Computed values

compound	space group	method	result	measured
FeGeTi	P-62m	r²SCAN	density 6.93 g/cm³; energy above competing phases 17 meV/atom; cohesive energy 4.91 eV/atom; states at Fermi level 0.51 per eV per atom	-
zirconium dioxide	Pca2_1	r2SCAN, harmonic	lowest optical phonon at Γ (negative if imaginary) by r2SCAN 121 cm⁻¹; highest phonon at Γ without the LO shift by r2SCAN 724 cm⁻¹; lowest phonon among the waves that double the cell (negative if imaginary) by r2SCAN 97 cm⁻¹; most imaginary phonon (negative, or 0 if there is none) by r2SCAN 0 cm⁻¹; top of the phonon spectrum by r2SCAN 792 cm⁻¹; mean phonon frequency by r2SCAN 373 cm⁻¹	ZrO2 (monoclinic, P21/c): highest zone-centre phonon 753 cm⁻¹ (powder, Raman spectroscopy)